Task: estimate the PET-OMat-S (machine-learned potential) result for γ-titanium aluminide (#123) (uniaxial [110] strain of +1%).
Answer: volume 16 Å³ per atom

In the lab, Zr2Ni (I4/mcm) shows a volume of 18.47 Å³/atom (diffraction).
Task: estimate the PET-OMAD-S (machine-learned potential) result for Zr2Ni (I4/mcm).
Answer: volume 18 Å³ per atom

Task: estimate the LDA result for tetragonal caesium bifluoride.
Answer: volume 17 Å³ per atom

In the lab, ZnTe (F-43m) shows a volume of 28.22 Å³/atom (diffraction).
Task: estimate the optB86b-vdW result for zinc telluride (ZnTe) (#216).
Answer: volume 29 Å³ per atom

Q: What does PBEsol give for GaBNP (P3m1) (+1.2% biaxial strain in the (0001) plane)?
A: The volume is 12 Å³ per atom.

Experiment gives unstrained LiKSe (P4/nmm) a volume of 24.62 Å³/atom (diffraction).
Q: What does PBEsol give for LiKSe (#129) (under biaxial strain of +1.5% in the (110) plane)?
A: The volume is 24 Å³ per atom.

When Hf (P63/mmc) at ambient pressure is measured, the volume is 22.35 Å³/atom (diffraction).
Q: What does LDA give for hcp hafnium (#194) (under 4.5 GPa pressure)?
A: The volume is 20 Å³ per atom.

Task: estimate the PET-OMat-S+D3(BJ) (machine-learned potential) result for InAl2As3 (P3m1).
Answer: volume 25 Å³ per atom

When ZrC (Fm-3m) is measured, the volume is 12.98 Å³/atom (298 K, diffraction).
Q: What does PBEsol give for B1 zirconium monocarbide?
A: The volume is 13 Å³ per atom.

Task: estimate the PBEsol result for Mo2Nb (#164).
Answer: volume 16 Å³ per atom

Task: estimate the GFN1-xTB (tight binding) result for Ag4BrCl3 (Pm-3m).
Answer: volume 23 Å³ per atom

Experiment gives Rb (Im-3m) a volume of 88.23 Å³/atom (77 K, diffraction).
Task: estimate the vdW-DF-cx result for body-centered cubic rubidium.
Answer: volume 72 Å³ per atom

Experiment gives unstrained SiC (P63mc) a volume of 10.34 Å³/atom (diffraction).
Task: estimate the GFN1-xTB (tight binding) result for 2H-silicon carbide (#186) (under biaxial strain of +1.5% in the (0001) plane).
Answer: volume 12 Å³ per atom

Task: estimate the PBE+SOC result for B2AsSb (#115).
Answer: volume 16 Å³ per atom

Task: estimate the LDA result for InAgAu2 (#156).
Answer: volume 18 Å³ per atom

As measured, BAs (F-43m) has a volume of 13.63 Å³/atom (diffraction).
Task: estimate the PBE result for cubic BAs (F-43m).
Answer: volume 14 Å³ per atom